Computed values

NbKTe2 [P-6m2] | HSE06 | calculated minimum direct energy gap 1.08 eV | bandgap calculated with spin–orbit coupling (SOC) 0.92 eV
AgCuZnSnSe4 [I-4] | HSE06 | calculated minimum direct energy gap 0.79 eV | bandgap calculated with spin–orbit coupling (SOC) 0.71 eV [experimental value: AgCuZnSnSe4 (alloy, I-4): band gap = 1.12 eV (film)]
eulytine (Bi4Si3O12) | HSE06 | calculated minimum direct energy gap 5.39 eV [experimental value: optical gap = 4.35 eV (single crystal, transmission cut-off wavelength)]
Gd15MnO24 [C2] | HSE06 | calculated minimum direct energy gap 3.31 eV | bandgap calculated with spin–orbit coupling (SOC) 3.31 eV
HfNa8O6 [R-3] | HSE06 | calculated minimum direct energy gap 4.34 eV
Ga2InZn2As3Te2 [Imm2] | r2SCAN+rVV10 | calculated minimum direct energy gap 0.81 eV
GaInSbAs [P3m1] | HSE06 | calculated minimum direct energy gap 0.45 eV | bandgap calculated with spin–orbit coupling (SOC) 0.24 eV
pyrochlore La2Ti2O7 [Fd-3m] | HSE06 | calculated minimum direct energy gap 4.47 eV | density 5.75 g/cc | energy relative to competing phases 60 meV atom⁻¹ [experimental value: La2Ti2O7 (P21): optical gap = 4.0 eV; La2Ti2O7 (monoclinic layered perovskite, P21): density = 5.78 g/cm³ (theoretical density from unit cell)]
V2GaAgO7 [P2_1/c] | HSE06 | calculated minimum direct energy gap 4.28 eV | density 4.15 g/cc | energy relative to competing phases 35 meV atom⁻¹
TaHfGdO6 [P2_1/c] | r2SCAN | calculated minimum direct energy gap 4.72 eV
10H-SiC [P3m1] | HSE06 | calculated minimum direct energy gap 4.56 eV [experimental value: SiC (cubic, F-43m): smallest direct gap = 6.0 eV (300 K)]
ordered Ga0.2Al0.8P [P2_1] | HSE06 | calculated minimum direct energy gap 2.91 eV
AlSr3LiSb2Se2 [P2_1/c] | r2SCAN+rVV10 | calculated minimum direct energy gap 1.29 eV
Cu3CaO4 [Pm-3n] | r2SCAN+U+rVV10 | calculated minimum direct energy gap 1.22 eV
Sn3HfMg2I14 [P1] | HSE06 | calculated minimum direct energy gap 2.43 eV | bandgap calculated with spin–orbit coupling (SOC) 2.25 eV | density 4.38 g/cc | energy relative to competing phases 26 meV atom⁻¹
Cu2SiSe3 [Cc] | HSE06 | calculated minimum direct energy gap 1.22 eV | bandgap calculated with spin–orbit coupling (SOC) 1.19 eV | density 5.16 g/cc | energy relative to competing phases -16 meV atom⁻¹ [experimental value: Cu2SiSe3 (β, monoclinic, Cc): density = 5.237 g/cm³ (X-ray density)]
Zr3MgLi4N6 [R-3m] | HSE06 | calculated minimum direct energy gap 3.24 eV | bandgap calculated with spin–orbit coupling (SOC) 2.45 eV
Sn2Ca3O7 [Pnma] | HSE06 | calculated minimum direct energy gap 4.45 eV | bandgap calculated with spin–orbit coupling (SOC) 4.46 eV
VBO4 [I-4] | r2SCAN | calculated minimum direct energy gap 3.31 eV
Na2CuSb [Cmcm] | HSE06 | calculated minimum direct energy gap 1.26 eV | bandgap calculated with spin–orbit coupling (SOC) 0.96 eV
CaSrBN2F [Pnma] | HSE06 | calculated minimum direct energy gap 4.04 eV
Re2Zn4Te3O20 [P-3] | r2SCAN+rVV10 | calculated minimum direct energy gap 1.74 eV
ZnAl2Te4 [I-4] | r2SCAN | calculated minimum direct energy gap 2.19 eV
LuO2H [Amm2] | HSE06 | calculated minimum direct energy gap 4.84 eV
ordered Zr0.5Ti0.5O2 [I4_1/a] | r2SCAN+U | calculated minimum direct energy gap 3.88 eV [experimental value: Zr0.5Ti0.5O2 (alloy, Pbcn): band gap = 3.65 eV (diffuse reflectance at room temperature)]
BaThO3 [Pnma] | HSE06 | calculated minimum direct energy gap 5.54 eV | bandgap calculated with spin–orbit coupling (SOC) 5.05 eV
Cd2Si3Se8 [P-4] | HSE06 | calculated minimum direct energy gap 2.80 eV | bandgap calculated with spin–orbit coupling (SOC) 2.79 eV
TiHfCa2O6 [Pc] | HSE06 | calculated minimum direct energy gap 4.40 eV | bandgap calculated with spin–orbit coupling (SOC) 4.36 eV
GaVO4 [C2/m] | HSE06 | calculated minimum direct energy gap 3.84 eV
Ga4Te3S [R3m] | HSE06 | calculated minimum direct energy gap 1.02 eV | bandgap calculated with spin–orbit coupling (SOC) 0.78 eV
SnIn2CdN4 [I-42m] | HSE06 | calculated minimum direct energy gap 0.53 eV | bandgap calculated with spin–orbit coupling (SOC) 0.53 eV
NaLiCa2Lu2Si2O8F4 [Fdd2] | PBE0 | calculated minimum direct energy gap 7.20 eV | density 4.80 g/cc | energy relative to competing phases 38 meV atom⁻¹